Benchmark for C12H18Cl2N2O2 (P-1)

Volume. Calculations give 9.31 Å³/atom with r2SCAN+rVV10. Experiment gives 9.98 Å³/atom (298 K, diffraction).